{"formula": "ZrTi3Si2Ge2", "sg": "Pm, monoclinic", "case": "under an applied pressure of 16 GPa", "xc": "PBE", "volume [Å³/atom]": 14.8}
{"formula": "HfZrNbN3", "sg": "P3m1", "case": "+3.6% biaxial strain in the (10-10) plane", "xc": "PET-MAD-S 1.6 (machine-learned potential)", "volume [Å³/atom]": 12.0}
{"formula": "Ga6Al2SbAs7", "sg": "P3m1", "xc": "MACE-MPA-0 (machine-learned potential)", "volume [Å³/atom]": 24.3}
{"formula": "AlWCAs", "sg": "P3m1, trigonal", "xc": "PET-OMAD-S (machine-learned potential)", "volume [Å³/atom]": 16.1}
{"formula": "CoNiCu2", "sg": "Imm2", "case": "+1.5% uniaxial strain along [001]", "xc": "EAM (force field)", "volume [Å³/atom]": 11.6}
{"formula": "InBSb2", "sg": "R3m, rhombohedral", "xc": "PW91", "volume [Å³/atom]": 27.4}
{"formula": "SnGeSi2O8", "sg": "Cmm2, orthorhombic", "case": "uniaxial [100] strain of -1%", "xc": "rigid-ion Morse (force field)", "volume [Å³/atom]": 9.4}
{"formula": "ordered Sn0.5Si0.5O2", "sg": "P2, monoclinic", "xc": "PBEsol", "volume [Å³/atom]": 14.0}
{"formula": "ZrNbNi2Si4", "sg": "Pmmm, orthorhombic", "xc": "PBEsol", "volume [Å³/atom]": 13.9}
{"formula": "RhCoCu4Al6", "sg": "P2/m, monoclinic", "xc": "SevenNet-l3i5 (machine-learned potential)", "volume [Å³/atom]": 13.7}
{"formula": "Ti3MoSi8", "sg": "C222, orthorhombic", "xc": "optB86b-vdW", "volume [Å³/atom]": 13.9}
{"formula": "GdIrPt3As6", "sg": "C2/c, monoclinic", "xc": "PBE+U", "volume [Å³/atom]": 19.8}
{"formula": "Ga5P4As", "sg": "I-4", "xc": "r²SCAN", "volume [Å³/atom]": 20.7}
{"formula": "GaBPAs", "sg": "P3m1, trigonal", "case": "-2.4% equibiaxial strain in (0001)", "xc": "PBEsol", "volume [Å³/atom]": 16.0}
{"formula": "Hf3SnO8", "sg": "P-4m2, tetragonal", "xc": "SevenNet-l3i5 (machine-learned potential)", "volume [Å³/atom]": 11.5}
{"formula": "C40 titanium disilicide", "sg": "P6_222, hexagonal", "xc": "MACE-MPA-0 (machine-learned potential)", "volume [Å³/atom]": 13.9, "lab value": "TiSi2 (Fddd): volume = 14.14 Å³/atom (diffraction)"}
{"formula": "W3Sb7", "sg": "Im-3m, cubic", "xc": "SevenNet-0 (machine-learned potential)", "volume [Å³/atom]": 22.4}
{"formula": "In2GaAlO6", "sg": "R3, rhombohedral", "case": "-1.5% equibiaxial strain in (0001)", "xc": "SevenNet-0 (machine-learned potential)", "volume [Å³/atom]": 10.9}
{"formula": "rock-salt indium phosphide", "sg": "Fm-3m, cubic", "xc": "GFN1-xTB (tight binding)", "volume [Å³/atom]": 20.1, "lab value": "InP (F-43m): volume = 25.27 Å³/atom (diffraction)"}
{"formula": "IrIn2", "sg": "Fddd, orthorhombic", "case": "+0.8% equibiaxial strain in (010)", "xc": "PBE", "volume [Å³/atom]": 20.7}
{"formula": "TlAlAs2", "sg": "P4/mmm", "xc": "PBE+D3(BJ)", "volume [Å³/atom]": 21.5}
{"formula": "Mo4GaSe4S4", "sg": "Cm", "xc": "PET-OMat-S (machine-learned potential)", "volume [Å³/atom]": 19.3}
{"formula": "ordered Na0.5Li1.5Se", "sg": "Cmme, orthorhombic", "xc": "PBEsol", "volume [Å³/atom]": 28.5}
{"formula": "ScNbO4", "sg": "I-4m2", "xc": "PBEsol", "volume [Å³/atom]": 13.0}